hybrid DFT (HSE06) gives Bi3As3Te4Se2 [P3m1] (on the lattice of Bi3Sb3Te4Se2) (remark: doubtful: the step to a band edge, which was taken from another method's bands, may not hold here) a theoretical minimum vertical band gap of 0.425 eV.

DFT (PBE) gives Cd3Zn2S5 [R3m] (+2% uniaxial strain along [11-20]) a theoretical minimum vertical band gap of 1.135 eV.

HSE06@PBE predicts that ordered CdI₁.₅Cl₀.₅ [R3̄m, rhombohedral] (-0.8% equibiaxial strain in (0001)) has a theoretical minimum vertical band gap of 2.682 eV.

DFT (PBE) predicts that NaZnHF2 [Pmmm] (at 5 GPa) has a theoretical minimum vertical band gap of 4.364 eV.

DFT (r2SCAN) gives LiAlS2 [P3m1] (-3% biaxial strain in the (0001) plane) a theoretical minimum vertical band gap of 2.348 eV.

PBE0@PBE predicts that quartz-type BPO4 [P3121] has a theoretical minimum vertical band gap of 10.44 eV.

hybrid DFT (HSE06) predicts that ordered PbTe₀.₅S₀.₅ [P4/mmm, tetragonal] has a theoretical minimum vertical band gap of 0.603 eV.

HSE06@PBE gives S (sulphur) [Pnnm, orthorhombic] a theoretical minimum vertical band gap of 3.304 eV.

WC predicts that Al2AsSb [R3m] (+0.5% biaxial strain in the (0001) plane) has a theoretical minimum vertical band gap of 0.364 eV.

HSEsol predicts that hexagonal zinc metatitanate has a theoretical minimum vertical band gap of 4.644 eV. Experiment gives it a band gap of 3.1 eV.

GW (G0W0@LDA) predicts that ScGaAlN₃ [P3m1, trigonal] has a theoretical minimum vertical band gap of 3.745 eV.

hybrid DFT (HSE06) predicts that marcasite iron(II) disulfide [Pnnm, orthorhombic] (+1.5% equibiaxial strain in (001)) has a theoretical minimum vertical band gap of 2.723 eV.

HSE06@PBE gives Ga₂AlInO₆ [R3, rhombohedral] (-2% equibiaxial strain in (0001)) a theoretical minimum vertical band gap of 4.330 eV.

WC gives TiSiC₂ [P3m1, trigonal] a theoretical minimum vertical band gap of 1.267 eV.

GW (G0W0@PBE) gives HfNiGe [F4̄3m, cubic] (-1% equibiaxial strain in (001)) a theoretical minimum vertical band gap of 1.914 eV.

hybrid DFT (HSE06) gives wurtzite cadmium selenide (-1.2% equibiaxial strain in (0001)) a theoretical minimum vertical band gap of 1.157 eV. In experiments on unstrained CdSe (P63mc), the band gap is 1.7 eV (300 K).

HSEsol gives a nanosheet of SiSSe a theoretical minimum vertical band gap of 2.160 eV.

hybrid DFT (HSE06) gives MgCdS2 [P4/mmm] a theoretical minimum vertical band gap of 2.560 eV.

HSEsol gives Sc₂GaAlO₆ [Cm, monoclinic] a theoretical minimum vertical band gap of 4.507 eV.

HSE06@PBE gives GeSi₂N₄ [Cc, monoclinic] (+0.5% equibiaxial strain in (010)) a theoretical minimum vertical band gap of 4.643 eV.

HSE06@PBE predicts that Zr₃Si₃N₈ [R3, rhombohedral] has a theoretical minimum vertical band gap of 3.859 eV.

PBE0 predicts that Pb₂SnTiO₆ [P4/mmm, tetragonal] has a theoretical minimum vertical band gap of 3.782 eV.

DFT (PBE) gives willemite-II Si3N4 [I-43d] (at 20 GPa) a theoretical minimum vertical band gap of 4.459 eV. Experiment gives Si3N4 (γ, spinel, Fd-3m) at ambient pressure a band gap of 5.05 eV (direct).

GW (G0W0@PBE) gives SnSiO4 [Cmmm] (+1.2% biaxial strain in the (010) plane) a theoretical minimum vertical band gap of 3.800 eV.

HSE06@PBE gives TlGaSeTe [Fmmm] (-1.6% uniaxial strain along [100]) a theoretical minimum vertical band gap of 0.612 eV.

HSE06@PBE gives GeZrO₃ [P4mm, tetragonal] a theoretical minimum vertical band gap of 3.560 eV.

GW (G0W0@PBE) predicts that ordered Hf₀.₅Ti₀.₅O₂ [P4̄2₁m, tetragonal] (+1% uniaxial deformation along [100]) has a theoretical minimum vertical band gap of 3.994 eV.

DFT-LDA gives Al4GaN5 [R3m] a theoretical minimum vertical band gap of 3.595 eV.

DFT (r2SCAN) predicts that YScN₂ [P4/mmm, tetragonal] ([001], [110] shear strain component = +3.6%) has a theoretical minimum vertical band gap of 0.361 eV.

DFT (PBEsol) gives Cd₅ZnS₅Se [P3m1, trigonal] a theoretical minimum vertical band gap of 0.598 eV.

rev-vdW-DF2 gives AlB3N4 [Imm2] (at 4.5 GPa) a theoretical minimum vertical band gap of 2.491 eV.

hybrid DFT (HSE06) gives β-HgS [F-43m] a theoretical minimum vertical band gap of 0.415 eV. In experiments on HgS (F-43m), the optical gap is 0.54 eV (film, absorption edge from transmission and reflection).